{"formula": "trigonal Ti4V2O9", "sg": "#165", "xc": "HSE", "calculated least direct gap [eV]": 1.37, "density [g/cm³]": 4.69, "energy above competing phases [meV/atom]": 23}
{"formula": "orthorhombic Be5Sb2Te4", "sg": "#20", "xc": "HSE", "calculated least direct gap [eV]": 2.11, "calculated band gap with spin-orbit coupling [eV]": 1.86}
{"formula": "triclinic KGd11BiCu3O24", "sg": "#1", "xc": "HSE", "calculated least direct gap [eV]": 2.50, "density [g/cm³]": 7.62}
{"formula": "cubic MgMnSc4Te8", "sg": "#216", "xc": "r²SCAN", "calculated least direct gap [eV]": 0.47}
{"formula": "SrY2Ge4O12", "sg": "P4/nbm", "xc": "HSE", "calculated least direct gap [eV]": 5.26, "calculated band gap with spin-orbit coupling [eV]": 5.24}
{"formula": "SrZn2N2", "sg": "Pnma", "experimental value": "SrZn2N2 (P-3m1): band gap 1.6 eV (powder)", "xc": "HSE", "calculated least direct gap [eV]": 1.67, "calculated band gap with spin-orbit coupling [eV]": 1.67, "density [g/cm³]": 6.20, "energy above competing phases [meV/atom]": 63}
{"formula": "NaCl-type LiBr", "experimental value": "band gap 7.6 eV (NaCl structure)", "xc": "HSE", "calculated least direct gap [eV]": 6.31}
{"formula": "Zn2V2O7", "sg": "P21/c", "xc": "HSE", "calculated least direct gap [eV]": 4.47}
{"formula": "monoclinic Hf3TiO2(AsO4)4", "sg": "#8", "xc": "HSE", "calculated least direct gap [eV]": 5.20, "calculated band gap with spin-orbit coupling [eV]": 5.08}
{"formula": "triclinic As6S5", "sg": "#1", "xc": "HSE", "calculated least direct gap [eV]": 2.29}
{"formula": "monoclinic Y7As3Se6", "sg": "#12", "xc": "HSE", "calculated least direct gap [eV]": 1.05, "calculated band gap with spin-orbit coupling [eV]": 0.39}
{"formula": "hexagonal GeH6C2P2O6", "sg": "#173", "xc": "HSE", "calculated least direct gap [eV]": 6.82}
{"formula": "trigonal KSnAs", "sg": "#164", "xc": "r²SCAN+rVV10", "calculated least direct gap [eV]": 0.55}
{"formula": "cubic TaCu3Po4", "sg": "#215", "xc": "r²SCANh", "calculated least direct gap [eV]": 2.09, "density [g/cm³]": 8.81, "energy above competing phases [meV/atom]": -67}
{"formula": "KCuO", "sg": "I41/acd", "experimental value": "KCuO (KAgO type, I-4m2): density 3.27 g/cm³ (directly measured density)", "xc": "HSE", "calculated least direct gap [eV]": 3.20, "density [g/cm³]": 3.29, "energy above competing phases [meV/atom]": 53}
{"formula": "Be2TiN2", "sg": "P63/mmc", "xc": "HSE", "calculated least direct gap [eV]": 1.84}
{"formula": "monoclinic NaCa3GaAs2Te2", "sg": "#14", "xc": "HSE", "calculated least direct gap [eV]": 1.92, "calculated band gap with spin-orbit coupling [eV]": 1.74}
{"formula": "CaB3N", "sg": "P21/c", "xc": "HSE", "calculated least direct gap [eV]": 1.88}
{"formula": "monoclinic Li2ScHfN3", "sg": "#14", "xc": "HSE", "calculated least direct gap [eV]": 2.50, "calculated band gap with spin-orbit coupling [eV]": 2.36}
{"formula": "monoclinic ZnTi5Nb6O26", "sg": "#10", "xc": "HSE", "calculated least direct gap [eV]": 3.78}
{"formula": "tetragonal Mg4Zn2As2Te3", "sg": "#119", "xc": "HSE", "calculated least direct gap [eV]": 1.07}
{"formula": "monoclinic Pb2ZrTcO6", "sg": "#14", "xc": "HSE", "calculated least direct gap [eV]": 2.81}
{"formula": "cubic KNaTa2O6", "sg": "#225", "xc": "HSE", "calculated least direct gap [eV]": 3.66, "calculated band gap with spin-orbit coupling [eV]": 3.53}
{"formula": "rhombohedral Sn4Se3S", "sg": "#166", "experimental value": "Sn4Se3S (alloy, Pnma): band gap 0.94 eV (300 K), band gap 0.99 eV (77 K)", "xc": "HSE", "calculated least direct gap [eV]": 0.41, "calculated band gap with spin-orbit coupling [eV]": 0.37}